DFT results

r2SCAN gives Y4SeO2 (space group R-3m) (biaxially strained by +0.5% in the (11-20) plane) a unit-cell parameter c of 36.05 Å, a density ρ of 5.608 g/cc, a nearest-neighbor distance averaged over all atoms of 2.496 Å, a minimum distance from O to its nearest neighbors of 2.374 Å, a maximum distance from O to its first-shell neighbors of 2.578 Å and an ε_⊥ (normal to the (11-20) plane) of -0.317 %.
As measured, unstrained MnN (I4/mmm) has a = 2.994, c = 4.175 Å (synchrotron powder X-ray diffraction). PBEsol predicts that the manganese nitride MnN (space group I4/mmm) (biaxially strained by -2% in the (100) plane) has a unit-cell parameter c of 3.958 Å, a density ρ of 6.921 g/cc, a nearest-neighbor distance averaged over all atoms of 1.979 Å, a minimum distance from N to its nearest neighbors of 1.979 Å, a maximum distance from N to its first-shell neighbors of 2.045 Å and an ε_⊥ (normal to the (100) plane) of 1.314 %.
r2SCAN gives Sc3Cd2In (space group P4/mmm) (-1.2% biaxial strain in the (100) plane) a unit-cell parameter c of 10.49 Å, a density ρ of 5.992 g/cc, a nearest-neighbor distance averaged over all atoms of 3.048 Å, a minimum distance from Cd to its nearest neighbors of 3.037 Å, a maximum distance from Cd to its first-shell neighbors of 3.053 Å and an ε_⊥ (normal to the (100) plane) of 1.808 %.
r2SCAN predicts that Ba2Cu2PAs (space group P-6m2) (+3% biaxial strain in the (10-10) plane) has a unit-cell parameter c of 9.493 Å, a density ρ of 5.557 g/cc, a nearest-neighbor distance averaged over all atoms of 2.736 Å, a minimum distance from P to its nearest neighbors of 2.399 Å, a maximum distance from P to its first-shell neighbors of 2.522 Å and an ε_⊥ (normal to the (10-10) plane) of -1.675 %.
r2SCAN gives MgO (space group R3m) (remark: doubtful: two programs disagree under PBEsol) a unit-cell parameter c of 23.20 Å.
r2SCAN+D3(BJ) gives Ag2TeCl6 (space group R-3) (-1% biaxial strain in the (11-20) plane) a unit-cell parameter c of 16.88 Å, a density ρ of 4.159 g/cc, a nearest-neighbor distance averaged over all atoms of 2.576 Å, a minimum distance from Cl to its nearest neighbors of 2.556 Å and an ε_⊥ (normal to the (11-20) plane) of 0.894 %.
HSE06 gives AgZnSbO4 (space group I-4) (remark: doubtful: two programs disagree under PBEsol) a unit-cell parameter c of 8.701 Å.
r2SCAN gives Li4IrO4 (space group I4/m) (remark: not the ground state; doubtful: two programs disagree under PBEsol) a unit-cell parameter c of 3.595 Å.
r2SCAN predicts that Ta4Co7Ag intermetallic (space group R-3m) (uniaxial strain ∥ [1-100]: -1%) has a unit-cell parameter c of 24.74 Å, a density ρ of 12.84 g/cc, a nearest-neighbor distance averaged over all atoms of 2.506 Å, a minimum distance from Co to its nearest neighbors of 2.348 Å, a maximum distance from Co to its first-shell neighbors of 2.545 Å and an average transverse strain of 0.354 %.
r2SCAN predicts that InBi intermetallic (space group P-6m2) (uniaxial strain ∥ [0001]: +1%) (remark: doubtful: the k-mesh, or the interpolation on it, may be too coarse) has a unit-cell parameter c of 6.002 Å.
r2SCAN+D3(BJ) predicts that Tl4Ga4Se7Te (space group P3m1) (remark: doubtful) has a unit-cell parameter c of 33.05 Å.
r2SCAN gives MgPdAu6 intermetallic (space group I4/mmm) (biaxially strained by -2.4% in the (001) plane) a unit-cell parameter c of 17.35 Å, a density ρ of 16.13 g/cc and an ε_⊥ (normal to the (001) plane) of 3.932 %.